Computed values

Formula; Symmetry; Case; Theory; Remark; Electron affinity [eV]; experiment
Li₂TaNbO₆(11-20) surface; No. 148; thickness t = 7.7 Å; PBE; -; 4.2; -
CuPt-ordered InAlP₂(11-20) surface; -; thickness t = 8.1 Å; PBE; -; 4.0; -
lithium calcium orthosilicate (Li₂CaSiO₄); No. 121; (100)-oriented surface, thickness t = 5.0 Å; HSE06@PBE; -; 2.7; -
ScBiSb₂Se₂Te₄; -; 2D sheet; HSE06; -; 4.2; -
Ga3AlN3P; Cm; (010) surface, 5.0 Å film; rev-vdW-DF2; -; 4.3; -
BaSnS2; -; (010) film, about 12 Å thick, with Sr for the outermost Ba; HSE06@PBE; -; 2.0; -
GeSiO4; P21; (001) surface, 21.1 Å film; revPBE+D3(BJ); -; 4.9; -
bismuth iodide (BiI₃); -; 2D sheet; PBE0@PBE; -; 3.5; -
lutetium(III) sulfide (Lu₂S₃); No. 167; (0001)-oriented surface, thickness t = 9.0 Å; LDA; -; 4.9; -
zinc-blende GaP; F-43m; (110) surface, 9.6 Å film; HSE06; -; 4.2; electron affinity = 3.45 eV (single crystal, (110) face, cleaved surface, approximate preliminary value, photoemission)
HgZn₂SeTe₂(100) surface; No. 44; thickness t = 8.6 Å; HSE06@PBE; -; 3.7; -
Mg3ZnO4; C2/m; (010) surface, 6.0 Å film; RPBE; -; 3.0; -
SnGe₂(11-20) surface; No. 164; hydrogen-terminated film, 4.3 Å thick; LDA; -; 3.2; -
BiSbSe2Te; R3m; sheet, 2 layers; optB88-vdW; -; 4.9; -
NaCl-type lithium bromide(001) surface; -; thickness t = 8.3 Å; PBE; -; 1.8; -
θ-Al2O3; C2/m; (001) surface, 10.9 Å film; PBEsol; -; 3.9; Al2O3 (phase not stated): electron affinity = 1.35 eV
InTe; R3m; sheet, 3 layers; PBE+D3(BJ); doubtful; 4.1; -
Ga2S2Te; I41md; (100) surface, 7.2 Å film; PBE+D3(BJ); -; 3.1; -
Ga₃AlAs₄(010) surface; No. 8; thickness t = 4.1 Å; PBE; -; 3.7; -
SiGe; P3m1; (11-20) surface, 7.9 Å film, hydrogen-capped; PBE; -; 3.1; -
O3-potassium chromium disulfide(11-20) surface; -; thickness t = 7.2 Å; PBEsol; -; 3.2; -
wurtzite boron nitride(10-10) surface; -; thickness t = 4.4 Å; PBE0@PBE; -; 0.7; BN (cubic, F-43m): electron affinity = -0.3 eV
gallium(II) telluride (GaTe); -; 2D sheet; HSE06@PBE; -; 3.5; -
orthorhombic GeS; Pnma; sheet, 2 layers; rev-vdW-DF2; -; 3.7; GeS (Pnma): electron affinity = 4.11 eV (photoemission ionisation energy minus band gap)